When AlN2Sc [#164] (applied [1-100]–[0001] shear of +1.8%) is calculated with MACE-MPA-0 (machine-learned potential), the strain-induced change in total energy is 1.422 meV/atom and the shearing stress is 2.535 GPa.
We ran PBEsol on MoRu [P-6m2] (-1.2% biaxial strain in the (0001) plane) and found that its theoretical band-gap energy is 0.0 eV. As measured, unstrained Mo0.5Ru0.5 (alloy) has a band gap of 0 eV (a metal, no gap).
We ran PBEsol on MgO2Zn [#160] (biaxially strained by +2.4% in the (0001) plane) (remark: without LO-TO splitting) and found that its highest-frequency Γ mode without LO–TO splitting is 523 cm⁻¹.
When O3ScY [#194] (at a pressure of 6 GPa) is calculated with PBE (remark: doubtful), the me* is 0.54 mₑ.
We ran r2SCAN on C3Hf3OZr [#47] and found that its mass per unit volume is 11.37 g/cc, its mean nearest-neighbour distance is 2.279 Å, its unit-cell parameter a is 3.272 Å, its lattice parameter b is 4.597 Å, its length of lattice vector c is 6.589 Å and its ⟨d⟩ from the O site to its 6 NNs is 2.368 Å.
When magnesium silicon arsenide [#33] is calculated with PBE (remark: doubtful: it includes the strain energy of another functional's geometry), the E_form is -0.3 eV/atom.
When CGeSi4 [#44] is calculated with LDA, the electronic DOS in a window of about ±0.2 eV centered on the Fermi energy is 0.050 states/eV per atom.
We ran LDA on MoSe4W [#59] (uniaxial [010] strain of +0.5%) and found that its theoretical band-gap energy is 0.8 eV. Experiment gives Mo0.5W0.5Se2 (monolayer, P63/mmc) an optical gap of 1.57 eV (monolayer, 300 K, photoluminescence).